DFT results

Compound, Symmetry, System, Theory, Remark, Volume [Å³/atom], measured
TaVN, P3m1, -, RPBE, -, 12.3, -
rock-salt HfN, Fm-3m, at 3 GPa, GGA-PBEsol, -, 11.3, HfN (Fm-3m) at ambient pressure: volume 11.53 Å³/atom (diffraction)
TaCo2Al, P4/mmm, -, r²SCAN, -, 12.6, -
B2 AuZn, -, "ε_[111] = +1%, uniaxial", GGA-PBE, -, 16.3, unstrained AuZn (Pm-3m): volume 15.58 Å³/atom (diffraction)
cubic CdTe, -, "ε_[111] = -2%, uniaxial", Stillinger-Weber (force field), -, 34.1, unstrained CdTe (F-43m): volume 34.01 Å³/atom (diffraction)
AgBiS2, R-3m, -, optB88-vdW, -, 23.1, AgBiS2 (P-3m1): volume 22.79 Å³/atom (diffraction)
TiAl, P-3m1, -, GGA-PBEsol, -, 16.4, -
Al3P2As, P3m1, -, GGA-PBE, -, 21.8, -
body-centered cubic Zr, -, -, PET-OMat-S (machine-learned potential), -, 22.8, volume 23.72 Å³/atom (diffraction)
TaTiGe2Si2, F222, -, GGA-PBE, -, 15.4, -
β-LiAl, -, -, BLYP, -, 16.8, -
RbO3Cl, R3m, -, GGA-PBEsol, -, 17.3, volume 17.51 Å³/atom (diffraction)
AlBN2, P3m1, -, PET-OMat-S (machine-learned potential), -, 8.4, -
cubic ZnTe, -, -, GGA-PBE, -, 29.5, volume 28.22 Å³/atom (diffraction)
body-centered cubic Ta, -, -, GGA-PBEsol, -, 17.7, volume 18.06 Å³/atom (diffraction)
CaZn2Sb2, P-3m1, +2% biaxial strain in the (0001) plane, GGA-PBEsol, -, 25.4, unstrained CaZn2Sb2 (P-3m1): volume 25.50 Å³/atom (diffraction)
ordered Ge0.75Sn0.25, P-4m2, -, AM05, -, 26.0, -
RuCu, P-6m2, -, PET-MAD-S 1.6 (machine-learned potential), -, 12.8, -
zinc-blende ZnS, F-43m, -0.8% uniaxial strain along [111], PW91, -, 20.1, unstrained ZnS (F-43m): volume 19.78 Å³/atom (diffraction)
CsCl-type RuZr, -, -, RPBE, -, 17.8, volume 17.16 Å³/atom (diffraction)
alpha-Sn, -, under 2 GPa, PET-OMat-S (machine-learned potential), -, 35.0, Sn (Fd-3m) at ambient pressure: volume 34.19 Å³/atom (diffraction)
AuSb2, Pa-3, -, PET-OMAD-S (machine-learned potential), -, 24.8, volume 24.60 Å³/atom (diffraction)
ordered Ge0.5Si0.5C, P-4m2, -, LDA, -, 10.9, -
NiAs-type ZrTe, P63/mmc, -, r²SCAN, -, 24.1, volume 22.75 Å³/atom (diffraction)
wurtzite AlN, -, +1% (10-10) biaxial strain, PET-MAD-S 1.6 (machine-learned potential), -, 10.6, unstrained AlN (P63mc): volume 10.43 Å³/atom (diffraction)
L12 NbIr3, -, -, r2SCAN+rVV10, -, 14.9, volume 14.72 Å³/atom (diffraction)
GaBP2, P3m1, -, GGA-PBE, -, 16.3, -
CsCl-type LaAg, -, -, rSCAN, -, 27.7, volume 26.58 Å³/atom (diffraction)
ZrVC2, P4/mmm, -, LDA, -, 10.6, -
MgCdZnS3, P3m1, -, GGA-PBEsol, -, 22.1, -
CuAu-ordered Ga2PAs, P-4m2, -, GGA-PBEsol, -, 21.3, -
SrBi3, Pm-3m, -, GGA-PBEsol, doubtful, 31.0, -